Computed values

Within rev-vdW-DF2, HfZrI$_4$Cl$_2$ in #6 (2 + 2 superlattice) is found to have a volume of 34.4 Å³ per atom.

the La-Pt-Cu compound LaPtCu$_2$ in #160 was studied in OFR2, where its density of states within about 0.4 eV of the Fermi level equals 0.448 states/eV per atom.

Within r²SCAN, the magnesium lanthanum nitride MgLa$_2$N$_2$ in #139 is found to have a lattice constant a of 3.759 Å, a lattice constant c of 13.75 Å, a density of 5.641 g/cm³, a mean distance to the nearest neighbour of 2.319 Å and a mean distance from N to its 6 nearest neighbours of 2.554 Å.

Within LDA (VWN), KNaCu2Te2 in P-3m1 is found to have a hole mass (harmonic mean over directions) of 0.148 m_e.

An isolated sheet of Ni$_2$AsSe$_2$ (two layers, parallel, Se over As) was studied in r²SCAN, where its density of states within about 0.2 eV of the Fermi level equals 0.469 states/eV per atom.

NaAgCd$_2$In$_2$S$_6$ in #7 (2 + 2 superlattice) was studied in PET-OMat-S (machine-learned potential), where its formation energy equals -0.64 eV per atom.

the lanthanum copper gold germanide LaCuAuGe$_2$ in #119 was studied in HSE, where its formation energy equals -0.65 eV per atom.

the bismuth tantalum niobium oxide Bi$_2$TaNbO$_8$ in #3 (1 + 1 superlattice) was studied in r²SCAN, where its volume equals 13.3 Å³ per atom.

Ge$_2$HfZrO$_6$ in #6 (1 + 1 superlattice) was studied in HSE, where its mean distance from Hf to its 6 nearest neighbours equals 2.098 Å and its mean distance from Zr to its 6 nearest neighbours equals 2.118 Å.

A15 Mo$_3$Al was studied in v2-sregTM, where its density of states within about 0.4 eV of the Fermi level equals 0.438 states/eV per atom.

Within r²SCAN, the Hf-Ga compound HfGa$_2$ in #191 is found to have a density of 10.27 g/cm³, a mean distance to the nearest neighbour of 2.552 Å, a lattice constant a of 4.070 Å, a lattice constant c of 3.583 Å and a mean distance from Hf to its 14 nearest neighbours of 3.045 Å.

Within r2SCAN-L, the calcium titanium antimonide CaTiSb$_2$ in #166 is found to have a density of states within about 0.4 eV of the Fermi level of 0.456 states/eV per atom.

Within vdW-DF-C09, an isolated sheet of LuOBr (two layers, parallel, Br over O) is found to have an ionization potential of 7.03 eV.

Within LDA, ZrSnS2TeSe in Pm (2 + 2 superlattice) is found to have a density of states within about 0.4 eV of the Fermi level of 0.263 states/eV per atom.

Within r²SCAN, the barium mercury oxide BaHgO$_2$ in #166 is found to have a density of 6.420 g/cm³, a mean distance to the nearest neighbour of 2.161 Å, a lattice constant a of 4.122 Å and a lattice constant c of 19.50 Å. Measurements on it find a = 4.099, c = 19.355 Å (powder, diffraction).

Within PET-OMat-S (machine-learned potential), the Ta-Nb-Mo compound TaNb$_2$Mo$_3$ in #65 is found to have a formation energy of -0.12 eV per atom.

CuNiO2 in Pmmm (1 + 1 superlattice) was studied in MACE-MPA-0 (machine-learned potential) (remark: doubtful: it relaxed to a cell whose proportions differ from the given one's by over 8%), where its bulk modulus equals 127 GPa.

the titanium platinum silicide TiPtSi$_2$ in #63 was studied in vdW-DF2 (remark: doubtful: it includes the strain energy of another functional's geometry), where its formation energy equals -0.29 eV per atom.

the europium bismuth oxide Eu$_4$Bi$_2$O in #139 was studied in GGA-PBEsol, where its largest spin moment on one atom equals 6.638 μB.

AlGaSSe$_2$ in #25 (2 + 2 superlattice) was studied in r²SCAN, where its hole mass (harmonic mean over directions) equals 0.514 m_e and its median energy of the optical transitions equals 6.415 eV.

Within r²SCAN, the lanthanum lutetium oxide LaLuO$_3$ in #13 (2 + 2 superlattice) (remark: doubtful) is found to have a hole mass (harmonic mean over directions) of 2.196 m_e.

C54 TiGe$_2$ in #70 was studied in r²SCAN, where its lattice constant a equals 5.044 Å, its lattice constant b equals 8.623 Å, its lattice constant c equals 8.737 Å, its density equals 6.752 g/cm³, its mean distance to the nearest neighbour equals 2.618 Å and its mean distance from Ti to its 10 nearest neighbours equals 2.783 Å. As measured, it has a = 8.618, b = 5.037, c = 8.796 Å (powder XRD, on the paper's own axes) and a density of 6.69 g/cm³ (TiSi2 type, X-ray).

Ca6SnGeO2 in Pmma (2 + 2 superlattice) was studied in HSE, where its volume equals 21.8 Å³ per atom.

the cesium gadolinium selenide CsGdSe$_2$ in #166 was studied in MACE-MPA-0+D3(BJ) (machine-learned potential), where its volume equals 32.6 Å³ per atom.